Calculated properties

AgInZrTe3 (P21/m), (010) surface, 4.1 Å film / HSE06 / calculated E_gap: 1.6 eV
monoclinic ordered WS1.5Te0.5 (P2/m) / HSE06+D3 / calculated E_gap: 1.3 eV
tetragonal MnRu3Ta2 (P4/mmm) / AM05 / calculated E_gap: 0.0 eV
ZrTi3N4 (I4/mmm), (100) surface, 8.6 Å film / HSE06 / calculated E_gap: 0.0 eV
rhombohedral ordered Mn3Si1.5Ge0.5 (R3m) / r2SCAN / calculated E_gap: 0.0 eV
Rb2MnCu2Te4, (110) film, about 8 Å thick (on the ordered crystal's own axes), with Se for the outermost Te / PBEsol+DMFT / calculated E_gap: 0.0 eV
Au3In2Sn, (010)-oriented film, about 8 Å thick (on the ordered crystal's own axes), with Sb for the outermost In / HSE06 / calculated E_gap: 0.0 eV
Ag2CrO2, (10-10)-oriented film, about 10 Å thick / HSE06 / calculated E_gap: 0.0 eV
orthorhombic BiLa2SbZr2 (Fmm2) / PBEsol / calculated E_gap: 0.0 eV
orthorhombic C4CrMo3 (Imm2) / r2SCAN / calculated E_gap: 0.0 eV
Pd7CuAs2 (I4/mmm), (100) surface, 4.0 Å film / HSE06 / calculated E_gap: 0.0 eV
tetragonal Ir2LaMg4(001) (P42/mnm), 10.0 Å film / vdW-DF / calculated E_gap: 0.0 eV
orthorhombic Ag2CaGeS4(100) (I222), 10.2 Å film / HSE06 / calculated E_gap: 1.8 eV
tetragonal Fe2MnNi2Pd(110) (P4/mmm), 3.7 Å film / PBEsol+DMFT / calculated E_gap: 0.0 eV
CsNa2Bi (Fm-3m), (110) surface, 8.6 Å film / HSE06 (remark: doubtful: the gap is so narrow that the bands may be crossed or inverted) / calculated E_gap: 0.1 eV
trigonal CV2 (P-3m1) / WC / calculated E_gap: 0.0 eV [experiment: VC0.5 (alloy, orthorhombic, Pbcn): band gap = 0 eV (a metal, no gap)]
PbTe2 (Pa-3), (001) surface, 15.3 Å film / HLE16 / calculated E_gap: 1.1 eV
tetragonal AlTaY(100) (P4/nmm), 8.1 Å film / HSE06 / calculated E_gap: 0.0 eV
CdGaSbSe (R3m), (11-20) surface, 6.5 Å film / HSE06 / calculated E_gap: 1.5 eV
NaAg2Cl3 (I4/mmm), (100) surface, 7.8 Å film / PBEsol / calculated E_gap: 1.6 eV
Ti2BN (Cmcm), (001) surface, 9.0 Å film / r2SCAN / calculated E_gap: 0.0 eV
tetragonal AlCaZn3(100) (I4mm), 8.3 Å film / HSE06 / calculated E_gap: 0.0 eV
monoclinic HfS4Sn (P21/m), two-dimensional crystal, 2 layers / HSE12 / calculated E_gap: 2.5 eV
monoclinic Ag2SiTe3(010) (P21/c), 10.9 Å film / r2SCAN / calculated E_gap: 1.1 eV
RuCo2PtAl4 (R-3m) / MS-PBEl / calculated E_gap: 0.0 eV
hexagonal B4CrTa(11-20) (P6/mmm), 7.6 Å film / HSE06 / calculated E_gap: 0.0 eV
tetragonal CdPb4S3Se2(100) (I4mm), 6.3 Å film / TPSS / calculated E_gap: 0.0 eV
NaLiZnSe2 (C2/m), (110) surface, 15.2 Å film / PBEsol / calculated E_gap: 1.8 eV
cubic GeNiRh2 (Fm-3m) / HSE06 / calculated E_gap: 0.0 eV
Pb4SnSe4Te (Cm), (010) surface, 6.5 Å film / HSE12s / calculated E_gap: 0.9 eV [experiment: bulk Pb4SnSe4Te (alloy, Fm-3m): band gap = 0.14 eV (300 K, handbook value)]
Al3Nb2Ru, (10-10)-oriented film, about 13 Å thick (on the ordered crystal's own axes), with Ge for the outermost Al / HSE06 / calculated E_gap: 0.0 eV
rhombohedral Sc2SeSi (R-3m) / HSE06 / calculated E_gap: 0.0 eV